Calculated properties

Q: What does HSE06 give for trigonal RhBaAsO6 (space group P312) (same cell size and shape as BaRhSbO6)?
A: The magnetic moment is 0.22 μB/atom.

Task: estimate the TASK result for GdScO3 (space group Pnma).
Answer: magnetic moment 1.40 μB/atom

Q: What does AM05 give for cubic Ni4PdCr (space group F-43m) (remark: not the ground state)?
A: The magnetic moment is 0.30 μB/atom.

Q: What does PBEsol+SOC give for Eu2PdCuP2 (space group P-6m2)?
A: The magnetic moment is 2.24 μB/atom.

Task: estimate the r²SCAN+rVV10 result for inverse Heusler NiFe2Si.
Answer: magnetic moment 1.34 μB/atom
Measurements on it find a saturation moment per atom of 1.025 μB (inverse Heusler, Hg2CuTi type, SQUID magnetometry).

Q: What does MGGAC give for rhombohedral CeRb2CsCl6 (space group R3)?
A: The magnetic moment is 0.10 μB/atom.

Task: estimate the r²SCAN+rVV10 result for tetragonal PtCo2Ti (space group P4/mmm) (remark: doubtful).
Answer: magnetic moment 0.46 μB/atom

Task: estimate the r2SCAN result for Mo2VC (space group P63/mmc).
Answer: magnetic moment 0.20 μB/atom

Task: estimate the r2SCAN result for rhombohedral GdKTe2 (space group R-3m) (ε_[0001] = -0.8%, uniaxial).
Answer: magnetic moment 1.75 μB/atom

Task: estimate the PBEsol result for cubic Co4N (space group Pm-3m) (ε_[111] = +1%, uniaxial).
Answer: magnetic moment 1.24 μB/atom

Task: estimate the r²SCAN+SOC result for tetragonal AuRh (space group I4_1/amd).
Answer: magnetic moment 0.53 μB/atom

Q: What does HSE06 give for L12 Ni3Mn (under biaxial strain of +0.8% in the (001) plane)?
A: The magnetic moment is 1.47 μB/atom.
In the lab, unstrained Ni3Mn (Pm-3m) shows a saturation moment per atom of 1.015 μB (ordered, annealed 3 weeks at 470 C, extrapolated to infinite field and 0 K, specific magnetization).

Q: What does PBEsol give for tetragonal Zn2MnBa2As2O2 (space group I4/mmm) (under biaxial strain of +0.5% in the (001) plane)?
A: The magnetic moment is 0.52 μB/atom.

Task: estimate the PBEsol+SOC result for tetragonal InMoCa2N (space group P4/mmm).
Answer: magnetic moment 0.23 μB/atom

Q: What does r2SCAN give for ScTiCo2 (space group I4/mmm) (remark: doubtful)?
A: The magnetic moment is 0.26 μB/atom.

Q: What does r2SCAN give for tetragonal PtNiCr2N (space group P4/mmm)?
A: The magnetic moment is 1.31 μB/atom.

Task: estimate the PBEsol+SOC result for tetragonal Sn4Co2Fe (space group I4/mmm).
Answer: magnetic moment 0.27 μB/atom

Task: estimate the PBEsol result for tetragonal AgTi3Mg2 (space group P4/mmm) (remark: doubtful: it relaxed to a cell whose proportions differ from the given one's by over 8%).
Answer: magnetic moment 0.18 μB/atom

Task: estimate the r2SCAN result for Mn2Co3Al (space group Cmmm) (+2.25% biaxial strain in the (100) plane).
Answer: magnetic moment 1.35 μB/atom

Q: What does LDA give for rhombohedral ZnCo4Nb3 (space group R-3m)?
A: The magnetic moment is 0.20 μB/atom.

Task: estimate the HSE06 result for tetragonal LiNi5 (space group P4/mmm).
Answer: magnetic moment 0.62 μB/atom

Q: What does HSE06 give for cubic ZnCo4Sc (space group F-43m) (uniaxial ε_[111] = +4.5%, ε⊥ = 0)?
A: The magnetic moment is 1.09 μB/atom.

Q: What does PBEsol+SOC give for FeCo4Mn (space group P6/mmm) (-1.2% uniaxial strain along [0001]) (remark: doubtful)?
A: The magnetic moment is 0.13 μB/atom.

Q: What does r²SCAN+rVV10 give for hexagonal InNi3 (uniaxial ε_[1-100] = -2.4%, ε⊥ = 0)?
A: The magnetic moment is 0.21 μB/atom.